Calculated properties

crystal, space group, system, experiment, theory, remark, result
ordered Cd0.5Zn0.5Se0.75Te0.25(010) surface, Cm, 4.2 Å film, -, DFT-r2SCAN, -, ionization potential (IP) 6.1 eV
SnIr3O8, P2/m, "neutral N interstitial defect, 24-atom cell, from the pure elements", -, DFT-PBEsol, -, defect formation enthalpy ΔHf 3.8 eV
NbTa2Ge6(001) surface, C222, 20.3 Å film, -, DFT-PBEsol, -, vacuum work function 4.4 eV
AlIn2P2Sb(100) surface, Imm2, 8.4 Å film, -, HSE06@PBE, -, electron affinity (EA) 3.7 eV
ordered Ta0.5Nb0.5STe, -, 2D sheet, -, DFT-HSE06, -, theoretical band-gap energy 0.0 eV
AgTi, P4/nmm, -, -, DFT-r2SCAN, -, DOS near EF (about ±0.2 eV) 0.400 states/eV per atom
Cu2O, P42/nnm, "neutral Cu monovacancy, under +0.8% of biaxial strain in the (001) plane, 24-atom cell, Cu-rich", -, PET-OMat-S (machine-learned potential), -, defect formation enthalpy ΔHf 0.3 eV
GaSb(110) surface, -, 17.3 Å film, "ionisation energy = 4.76 eV (single crystal, (110) face, photoelectric threshold)", DFT-HSE06, -, ionization potential (IP) 4.8 eV
PbSiGe2, R3m, -, -, DFT (LDA), -, DOS near EF (about ±0.2 eV) 0.162 states/eV per atom; Fermi velocity averaged over the Fermi surface 6.189 10⁵ m/s
TiHfCN, Pm, -, -, TPSS, -, DOS near EF (about ±0.4 eV) 0.299 states/eV per atom
FeAsS, P21/c, -, volume = 14.62 Å³/atom (diffraction), DFT-PBEsol, -, volume per atom 14 Å³ per atom
ordered Ta0.75Nb0.25(010) surface, Cmmm, 4.7 Å film, -, DFT-PBEsol, -, vacuum work function 4.6 eV
B2 AlCo, Pm-3m, -, "a = 2.854 Å (β), density = 6.14 g/cm³ (B2, from lattice parameters)", DFT-PBEsol, -, a-axis length 2.823 angstrom; ρ_calc 6.344 g/cm3; average distance from each atom to its closest neighbor 2.444 angstrom; average bond length from Co to its 8 closest atoms 2.444 angstrom
TiTa2C3, P-3m1, "Ge incorporated on the C sublattice (next to 6 Ta), 1 in 12", -, DFT-PBEsol, -, substitution energy 4.3 eV
Pt2CoFe, Pmmm, -, -, PET-OMat-S (machine-learned potential), without LO-TO splitting, highest Γ-point phonon frequency 250 cm⁻¹
MnP-type PdSi(010) surface, Pnma, 5.2 Å film, -, DFT-PBEsol, -, γ_surf 1.6 J m-2
Li3AuH4O4, Cm, -, -, PBE+D3(BJ), -, volume per atom 9 Å³ per atom
GaAl2ScO6, R3, -, -, DFT-PBEsol, -, volume per atom 9 Å³ per atom
PbBaS2, P21/c, -, -, DFT-PBE, -, theoretical band-gap energy 1.6 eV
layered hexagonal AlN(10-10) surface, P63/mmc, 11.5 Å film, "AlN (P63mc): ionisation energy = 9.5 eV (air-exposed epitaxial film, unchanged after sputter and anneal, synchrotron ARUPS)", HSE06@PBE, -, ionization potential (IP) 5.5 eV
wurtzite CdS(10-10) surface, -, 10.9 Å film, bulk CdS (P63mc): band gap = 2.42 eV, HSE06@PBE, -, theoretical lowest direct band-gap energy E_dir 2.273 eV
ordered W0.5Mo0.5Ru3, P-6m2, "neutral Ru monovacancy (site 2 of 2), 24-atom cell, from the pure elements", -, RPBE, doubtful: it includes the strain energy of another functional's geometry, defect formation enthalpy ΔHf 2.6 eV
Ta2O5(010) surface, Cmmm, 13.1 Å film, -, optB88-vdW, -, ionization potential (IP) 5.9 eV
HgMg3S3Se, P3m1, "(11-20) surface, 10.3 Å film", -, WC, doubtful: it includes the strain energy of another functional's geometry, γ_surf 0.5 J m-2
MoW2Ge2Si4(100) surface, Fmm2, 4.6 Å film, -, r2SCAN+SOC, -, vacuum work function 4.7 eV
NiAl, R-3m, "(11-20) surface, 5.5 Å film", -, EAM (force field), -, γ_surf 1.7 J m-2
Ga3Al3As4Sb2(010) surface, Cm, 18.8 Å film, -, HSE06@PBE, -, ionization potential (IP) 5.0 eV
FeNaAs, -, "slab cut parallel to the (100) plane, about 8 Å thick (on the ordered crystal's own axes), with Ga for the outermost As", -, DFT-r2SCAN, -, DOS near EF (about ±0.2 eV) 0.350 states/eV per atom; spin polarization near the Fermi level -54.15 %; maximum spin magnetic moment on a single atom 2.819 μ_B
Ag4Al, R-3m, -, -, MACE-MPA-0 (machine-learned potential), -, volume per atom 18 Å³ per atom
4H-Ge, -, "substitutional P dopant (site 1 of 2), 1 in 32", -, PET-MAD-S 1.6 (machine-learned potential), -, substitution energy 0.5 eV
W3NbS4Se4, P3m1, -, -, GFN1-xTB (tight binding), -, DOS near EF (about ±0.4 eV) 0.294 states/eV per atom
ZrW2, Fd-3m, "neutral Zr vacancy, 24-atom cell, W-rich", -, MACE-MPA-0 (machine-learned potential), -, defect formation enthalpy ΔHf 4.8 eV